Computed values

Task: estimate the GW (G0W0 from r2SCAN) result for a neutral missing arsenic atom (v(As)) in gasparite-(La) (lanthanum arsenate) (24-atom supercell).
Answer: calculated widest gap near the Fermi level 4.387 eV and calculated gap between filled and empty levels 4.387 eV

Task: estimate the MACE-MPA-0 (machine-learned potential) result for MnFe7 in Cmmm.
Answer: volume 11.7 Å³/atom

Task: estimate the DFT-LDA result for a neutral missing germanium atom (v(Ge)) (site 3 of 5) in SnGe3 in C2 (36-atom supercell).
Answer: density of states within about 0.4 eV of the Fermi level 0.220 states/eV per atom

Q: What does DFT (r2SCAN) give for aluminum substituting for silicon (Al(Si)) (site 5 of 5) in TiW4Si10 in I4/mmm (10% Al doping)?
A: The density of states within about 0.4 eV of the Fermi level is 0.259 states/eV per atom.

Task: estimate the DFT (PBEsol) result for CuSnSb(11-20) in P3m1 (d_slab = 8.1 Å).
Answer: work function 4.42 eV

Task: estimate the r2SCAN+SOC result for the (110) surface of LiPdH in P4/mmm (9.7 Å film) (remark: doubtful).
Answer: work function 3.08 eV

Task: estimate the DFT (PBEsol) result for a neutral Pt vacancy (site 2 of 3) in Ca2Pt4Zn3Ga in P-4m2 (30-atom cell).
Answer: density of states within about 0.4 eV of the Fermi level 0.354 states/eV per atom

Q: What does PET-OMat-S (machine-learned potential) give for As substituting for Se in BeAg2GeSe4 in I-4 (1 in 16)?
A: The substitution energy is 1.16 eV.

Q: What does HSEsol give for Mn2Fe3Pt2Ni3(1 1 0) in P4mm (d_slab = 3.7 Å) (remark: not the ground state)?
A: The work function is 4.43 eV.

Task: estimate the DFT (PBEsol) result for a neutral In-on-Al antisite (next to 2 As and 2 Sb) in In2AlAsSb2 in Pm (24-atom cell).
Answer: calculated gap between filled and empty levels 0.000 eV

Task: estimate the DFT-LDA result for cadmium substituting for silver (Cd(Ag)) in Ag2Zn7 in P-31m (substituted fraction x = 1/6) (remark: doubtful: it includes the strain energy of another functional's geometry).
Answer: substitution energy 0.59 eV

Q: What does rev-vdW-DF2 give for vanadium substituting for tellurium in KTeOF3 in P2_1 (substituted fraction x = 1/4)?
A: The net spin moment of the cell is 1.002 μB and the largest spin moment on one atom is 0.965 μB.

Task: estimate the r2SCAN+rVV10 result for BeGeN2(0 1 0) in Pna2_1 (d_slab = 8.9 Å).
Answer: ionization potential 6.23 eV

Q: What does hybrid DFT (HSE06) give for the (11-20) surface of PtAgCu5Al in R3m (6.2 Å film)?
A: The work function is 4.58 eV.

Q: What does HSE03 give for Sc3Mn2PdGe3(0 1 0) in Amm2 (d_slab = 5.6 Å) (remark: not the ground state)?
A: The density of states within about 0.2 eV of the Fermi level is 0.490 states/eV per atom, the spin polarisation near the Fermi level is 51.94 % and the largest spin moment on one atom is 4.148 μB.

Q: What does SCAN+rVV10 give for La3NTeSe(0 1 0) in P2_1/m (d_slab = 4.2 Å)?
A: The density of states within about 0.2 eV of the Fermi level is 0.763 states/eV per atom.

Q: What does hybrid DFT (HSE06) give for LaY2In6 in P6/mmm?
A: The calculated band gap is 0.00 eV.

Task: estimate the DFT-LDA result for cubic BaFeO3 in Pm-3m.
Answer: magnetic moment 0.71 μB/atom
When it is measured, the saturation moment per atom is 0.7 μB (cubic perovskite, powder, in a saturating field, magnetisation).

Q: What does DFT (r2SCAN) give for a neutral missing aluminum atom (v(Al)) (site 2 of 3) in GaAl7As4Sb4 in R3 (32-atom supercell)?
A: The mean outward shift of the defect site's first shell of neighbours is -0.069 Å and the largest shift of a host atom is 0.566 Å.

Task: estimate the DFT-LDA result for K2SrCd2O4(0 1 0) in C2/m (d_slab = 7.4 Å).
Answer: electron affinity 2.77 eV

Task: estimate the PBEsol+DMFT result for C substituting for N (site 3 of 6) in Zr4TiCrN6 in P3m1 (1 in 24).
Answer: largest lasting moment of a d shell in the paramagnet 1.975 μB and largest instantaneous moment of a d shell 2.478 μB

Q: What does DFT-LDA give for antimony substituting for tin (Sb(Sn)) in A15 V3Sn (substituted fraction x = 1/8) (remark: doubtful: it includes the strain energy of another functional's geometry)?
A: The substitution energy is -0.72 eV.

Q: What does DFT-LDA give for Y substituting for W in D019 WIr3 in P63/mmc (25% Y)?
A: The density of states within about 0.4 eV of the Fermi level is 0.472 states/eV per atom.

Task: estimate the hybrid DFT (HSE06) result for gold substituting for iron (Au(Fe)) in L12 Fe3Ga (substituted fraction x = 1/24) (remark: doubtful: the cells may differ in a second way, such as a distortion that only some of them made, so their differences needn't come from the stated change).
Answer: substitution energy -0.41 eV

Task: estimate the HSE12s result for a neutral Cu interstitial in YPt2Cu2 in I4/mmm (25-atom cell).
Answer: density of states within about 0.4 eV of the Fermi level 0.270 states/eV per atom

Q: What does HISS+SOC give for the (11-20) surface of CaZnSbH in R-3m (6.5 Å film)?
A: The ionization potential is 4.66 eV.

Q: What does HISS give for the (110) surface of Rh4Co in I4/m (8.3 Å film)?
A: The magnetic moment is 1.59 μB/atom.

Task: estimate the r2SCAN+D3(BJ) result for an isolated sheet of Hf3Zr2S4Se6 in Cm (2 layers thick).
Answer: hole mass (harmonic mean over directions) 0.222 m_e

Task: estimate the optPBE-vdW result for Sr2Pd(0 0 1) in Pnma (d_slab = 19.3 Å).
Answer: density of states within about 0.4 eV of the Fermi level 0.561 states/eV per atom

Q: What does DFT (PBEsol) give for a neutral Sn-on-Sb antisite in Cd2Sn2As3Sb in C2 (32-atom cell) (remark: doubtful)?
A: The net spin moment of the cell is 0.212 μB and the largest spin moment on one atom is 0.043 μB.

Task: estimate the hybrid DFT (HSE06) result for the (110) surface of Fe2CoGe in F-43m (8.0 Å film).
Answer: magnetic moment 1.87 μB/atom

Q: What does OFR2 give for Zr2VAl3 in R-3m?
A: The density of states within about 0.4 eV of the Fermi level is 0.870 states/eV per atom.